r2SCAN+rVV10 gives C11H11F3N2O4S (P-1, triclinic) a volume of 10.2 Å³/atom. r2SCAN+U gives CoGaRhO4 (P4_122, tetragonal) a volume of 10.7 Å³/atom. r2SCAN+U+rVV10 predicts that Ag3CrCl7 (Cm, monoclinic) has a volume of 23.9 Å³/atom. r²SCAN predicts that VMn4Ru (C2, monoclinic) has a volume of 13.6 Å³/atom. r²SCAN predicts that Ti4Co (I4/m) has a volume of 15.5 Å³/atom. r²SCAN predicts that Zr4GaGeC2 (P-6m2, hexagonal) has a volume of 16.8 Å³/atom. Experiment gives LuPd (Pm-3m) a volume of 20.04 Å³/atom (diffraction). r²SCAN gives CsCl-type LuPd a volume of 19.9 Å³/atom. As measured, P2O5 (Fdd2) has a volume of 12.45 Å³/atom (diffraction). r²SCAN gives O-form diphosphorus pentoxide a volume of 12.7 Å³/atom. r²SCAN gives SrPdAgSb2 (P4/nmm, tetragonal) a volume of 24.7 Å³/atom. r2SCAN+rVV10 gives NiCoP2S6 (C2, monoclinic) a volume of 18.7 Å³/atom. In experiments on CsH (Fm-3m), the volume is 32.40 Å³/atom (diffraction). r2SCAN+rVV10 predicts that B1 cesium hydride has a volume of 31.1 Å³/atom. r²SCAN predicts that Na4PaO5 (I4/m, tetragonal) has a volume of 13.2 Å³/atom.